Computed values

Within DFT-r2SCAN, Cu3ZnO4 [P-1] is found to have a density of 6.57 g/cm³, an energy above competing phases of 75 meV/atom and a cohesive energy of 3.98 eV/atom.
Within DFT-r2SCAN, Hf5Au4In3 [P-43m] is found to have a formation energy of -0.34 eV per atom.
Within r²SCAN+U, Cu2Mg2CdNiV4O16 [C2/m] is found to have a formation energy of -2.07 eV per atom.
V3Fe5Zn2 [I4/mmm] was studied in DFT-r2SCAN, where its net magnetic moment equals 0.00 μB per atom.
Mn2CuAl [Fm-3m] was studied in DFT-r2SCAN, where its net magnetic moment equals 0.00 μB per atom.
Sc2GaTiO6 [Pna21] was studied in r²SCAN+U, where its formation energy equals -3.31 eV per atom.
YBiO4 [P21/c] was studied in DFT-r2SCAN, where its theoretical least direct gap equals 1.41 eV.
Cu5FeIn6O13 [P-6m2] was studied in r²SCAN+U, where its largest atomic moment equals 3.82 μB, its magnetisation equals 0.00 T and its lead of parallel spins over the best other order equals -201 meV per magnetic atom.
Within r²SCAN+rVV10, Cu2FeGaTe4 [I-42m] is found to have a theoretical band gap of 0.15 eV.
Within DFT-r2SCAN, NaZnAl2N3 [P63/mmc] is found to have a volume of 12.4 Å³ per atom.
Within DFT-r2SCAN, Mg2SiO4 [P4122] is found to have a formation energy of -2.97 eV per atom. Experiment gives Mg2SiO4 (Pnma) a formation enthalpy of -2174 kJ/mol (298 K).
Within DFT-r2SCAN, Nb8Fe7IrSb8 [R3m] (remark: the magnetic order is undecided) is found to have a largest atomic moment of 1.53 μB, a magnetisation of 0.00 T and a size of the spin polarisation at Fermi level of 0.00 %.
Pd6SnGeSb [P-6] was studied in DFT-r2SCAN, where its density equals 10.64 g/cm³, its energy above competing phases equals -8 meV/atom, its cohesive energy equals 4.33 eV/atom and its states at Fermi level equals 0.16 per eV per atom.
CaTiF4 [R-3m] was studied in r²SCAN+U, where its theoretical least direct gap equals 2.66 eV.
Co2Si [Pnma] (compare: mixture) was studied in DFT-PBEsol, where its volume in PBEsol equals 10.25 Å³ per atom, its formation energy in PBEsol equals -0.536 eV per atom and its largest moment on an atom in PBEsol equals 0.29 μB. Measurements on it find a volume of 10.89 Å³/atom (diffraction) and a formation enthalpy of -115 kJ/mol, or -0.399 eV/atom (298 K).
SrGdMnCrO6 [P21] was studied in r²SCAN+U, where its bulk modulus equals 188 GPa.